Ag₂Nb₂O₃Se₃ [R3, No. 146] | SevenNet-l3i5 (machine-learned potential) | lowest optical phonon at the zone centre (negative if imaginary) -30.84 cm⁻¹
HTaS3 [R3m], at 2 GPa | GGA-PBEsol | volume 21 Å³/atom
LiCoRe₂O₈ [C2/c, No. 15] | PBE+U | lattice constant a 9.542 Å | lattice constant b 12.03 Å | lattice constant c 4.858 Å | β of the conventional cell 92.90 °
alpha-SnO [P4/nmm, No. 129] | LDA | bulk modulus 48 GPa; vs measured: bulk modulus = 35 GPa (powder, energy-dispersive X-ray diffraction under pressure)
Re₂N₃F₃ [C2, No. 5], uniaxial strain ∥ [001]: +1.5%, transverse dimensions constant | rev-vdW-DF2 (remark: doubtful) | density of states within about 0.2 eV of the Fermi level 0.119 states/eV per atom
InGa₅P₃As₃ [P3m1, No. 156], pressurized to 1.5 GPa | GGA-PBE | hole mass (harmonic mean over directions) 0.121 m_e
Ti₅Si₃C [P6₃/mcm, No. 193], (0001) plane strained biaxially by +1.5%, remaining dimensions unchanged | GGA-PBEsol | density of states within about 0.4 eV of the Fermi level 0.586 states/eV per atom | energy relative to the unstrained cell 7.834 meV/atom | mean in-plane stress, positive in tension 6.159 GPa
YIn₂Al₂N₅ [Cm, No. 8] | HSE06@PBE | theoretical smallest direct gap 2.306 eV
Ba₂Ta₂O₇ [Fd3̄m, No. 227] | MACE-MPA-0+D3(BJ) (machine-learned potential) (remark: without LO-TO splitting) | highest zone-center phonon frequency 735 cm-1
PdAu [R3̄m, No. 166], (101̄0)-plane biaxial strain: -1% | GGA-PBE | density of states within about 0.2 eV of the Fermi level 0.640 states/eV per atom | mean Fermi velocity 5.142 10⁵ m/s | energy relative to the unstrained cell 2.171 meV/atom | mean in-plane stress, positive in tension -1.929 GPa
ordered ZrSi₀.₅Ge₀.₅ [Pmn2₁, No. 31] | PBE+rVV10L | density of states within about 0.2 eV of the Fermi level 0.241 states/eV per atom
Al₃GaSb₂As₂ [Cmm2, No. 35], (001)-plane biaxial strain: +1.2% | SCAN | theoretical smallest direct gap 0.715 eV
CdNiCl₄ [C2/m, No. 12], uniaxial [010] strain of +2.4% | LDA (VWN)+U | net magnetic moment 0.3 μB/atom
CrVO4-type PVO₄ [Cmcm, No. 63], (001)-plane biaxial strain: -0.75% | r²SCAN | theoretical band gap 0.6 eV
RbAlO₂ [Fd3̄m, No. 227] | HSE06@PBE | theoretical smallest direct gap 5.061 eV
CrTiN₂ [P4/mmm, No. 123], uniaxial strain ∥ [001]: -3%, transverse dimensions constant | GGA-PBE | net magnetic moment 0.6 μB/atom
Mg2ZnSSe2 [I-4m2] | PBEsol0 | theoretical band gap 3.6 eV
HfSiC₂ [P3m1, No. 156], (0001) plane strained biaxially by +3%, remaining dimensions unchanged | HSE06@PBE | theoretical band gap 1.6 eV
Cs₂PbSnCl₆ [P4/m, No. 83], uniaxial [110] strain of -2% | GGA-PBE | hole mass (harmonic mean over directions) 0.225 m_e | energy relative to the unstrained cell 1.524 meV/atom | uniaxial stress, positive in tension -0.674 GPa
ordered Sn₀.₅Ge₀.₅Te [R3m, No. 160] | GGA-PBEsol | lattice constant a 4.295 Å | lattice constant c 43.02 Å | density 6.474 g/cm³ | mean distance to the nearest neighbour 2.951 Å | shortest distance from Te to its first shell of neighbours 2.882 Å | longest distance from Te to its first shell of neighbours 3.255 Å
ordered In₀.₈Al₀.₂P [R3m, No. 160], (0001)-plane biaxial strain: -3% | PET-OMat-S (machine-learned potential) | volume 24 Å³/atom
Hf2Si2PI [P4mm] | PET-OMat-S (machine-learned potential) | bulk modulus 80 GPa
MoSnS₂Se₂, 2D slab | LDA | formation energy -0.4 eV/atom
BN [Fmm2, No. 42], uniaxial strain ∥ [001]: -3%, transverse dimensions constant | rev-vdW-DF2 | lowest optical phonon at the zone centre (negative if imaginary) 734.8 cm⁻¹
AuCu3-type ScGa₃ | SCAN | volume 17 Å³/atom; vs measured: volume = 17.17 Å³/atom (diffraction)
ordered Ga₀.₇₅Al₀.₂₅N [P3m1, No. 156], uniaxial strain ∥ [0001]: -2.25%, transverse dimensions constant | GW (G0W0 from PBE) | theoretical band gap 3.5 eV; vs measured: Ga0.75Al0.25N (alloy): optical gap = 4.2 eV (film, nanostructure, 10 K, approximate absorption edge, waveguide layer in GaN quantum dot heterostructure, photoluminescence excitation)
CdGeAs2 [Aem2] | r²SCAN+rVV10 (remark: doubtful: it includes the strain energy of another functional's geometry) | formation energy -0.1 eV/atom; vs measured: CdGeAs2 (I-42d): formation enthalpy = -64.8 kJ/mol
NaKNb2O6 [R3] | mBJ (remark: doubtful) | hole mass (harmonic mean over directions) 1.909 m_e
PtTe [R3̄m, No. 166] | r²SCAN (remark: doubtful: it includes the strain energy of another functional's geometry) | formation energy -0.4 eV/atom
TiW2MoS8 [P3m1], -3% uniaxial strain along [11-20] | PBE+D3(BJ) (remark: doubtful: the average over energy may be far from the value at the Fermi level itself, and can even change the other way) | density of states within about 0.4 eV of the Fermi level 0.139 states/eV per atom
cubic perovskite YAlO₃ | GGA-PBE | bulk modulus 201 GPa; vs measured: YAlO3 (Pnma): bulk modulus = 204 GPa (room-temperature measured value quoted from Poirier)
zincblende AlP, uniaxial [110] strain of -4.5% | PET-OMat-S (machine-learned potential) | volume 20 Å³/atom